Q: What does PBEsol give for AgRu2Ta (space group Fm-3m, cubic) (under an applied pressure of 15 GPa)?
A: The lattice constant a is 6.116 Å, the crystallographic density D_x is 14.26 g/cc, the mean nearest-neighbour (NN) spacing is 2.648 Å, the d_min(Ta–first shell) is 2.648 Å, the distance from Ta to its farthest first-shell neighbor is 2.648 Å and the volume change is -5.218 %.

Task: estimate the PBEsol result for monoclinic cesium hydrogen sulfate (-1.6% strain applied along the [100] axis).
Answer: lattice constant a 8.054 Å, unit cell dimension b 5.847 Å, lattice parameter c 11.01 Å, crystallographic density D_x 3.388 g/cc, mean nearest-neighbour (NN) spacing 1.569 Å and d_min(H–first shell) 1.077 Å
Measurements on CsHSO4 (P21/c) find a = 7.781, b = 8.147, c = 7.722 Å (single crystal, single-crystal X-ray diffraction, on the paper's own axes). Measurements on unstrained CsHSO4 (P21/c) find a density of 3.352 g/cm³ (289 K).

Q: What does PBE give for Ru3VZr2Si3 (space group Amm2, orthorhombic) (-2.4% isotropic strain within the (001) plane)?
A: The lattice constant a is 3.584 Å, the unit cell dimension b is 10.93 Å, the lattice parameter c is 6.807 Å, the crystallographic density D_x is 7.732 g/cc, the mean nearest-neighbour (NN) spacing is 2.513 Å and the d_min(Ru–first shell) is 2.359 Å.

Task: estimate the PBEsol result for praseodymium cuprate (Pr2CuO4) (space group I4/mmm, tetragonal).
Answer: lattice constant a 3.910 Å, lattice parameter c 11.71 Å, crystallographic density D_x 7.594 g/cc, mean nearest-neighbour (NN) spacing 2.158 Å, d_min(O–first shell) 1.955 Å and distance from O to its farthest first-shell neighbor 2.310 Å
Experimentally, it has a = 3.95, c = 12.17 Å (tetragonal).

Task: estimate the PBEsol result for NiBaS2 (space group P4/nmm, tetragonal) (-1% strain applied along the [110] axis).
Answer: lattice constant a 4.322 Å, lattice parameter c 8.774 Å, crystallographic density D_x 5.271 g/cc, mean nearest-neighbour (NN) spacing 2.471 Å, d_min(Ba–first shell) 3.064 Å and distance from Ba to its farthest first-shell neighbor 3.594 Å
As measured, unstrained NiBaS2 (tetragonal, P4/nmm) has a = 4.43, c = 8.893 Å (single crystal) and a density of 4.93 g/cm³ (single crystal, from cell volume, X-ray).

Task: estimate the PBEsol result for ZrMoN2 (space group P-6m2) (-0.5% biaxial strain in the (0001) plane).
Answer: lattice constant a 2.964 Å, lattice parameter c 5.610 Å, crystallographic density D_x 8.374 g/cc, mean nearest-neighbour (NN) spacing 2.174 Å, d_min(Zr–first shell) 2.296 Å and distance from Zr to its farthest first-shell neighbor 2.296 Å

Q: What does PBEsol give for AlScTa2O8 (space group P2) (at 8 GPa)?
A: The lattice constant a is 4.612 Å, the unit cell dimension b is 5.502 Å, the lattice parameter c is 4.935 Å, the crystallographic density D_x is 7.451 g/cc, the mean nearest-neighbour (NN) spacing is 1.910 Å and the d_min(Al–first shell) is 1.885 Å.

Task: estimate the PBEsol result for SnPbCs2I6 (space group P4/m, tetragonal) (-1% isotropic strain within the (001) plane).
Answer: lattice constant a 8.474 Å, lattice parameter c 6.348 Å, crystallographic density D_x 4.929 g/cc, mean nearest-neighbour (NN) spacing 3.257 Å, d_min(Cs–first shell) 3.849 Å and distance from Cs to its farthest first-shell neighbor 4.237 Å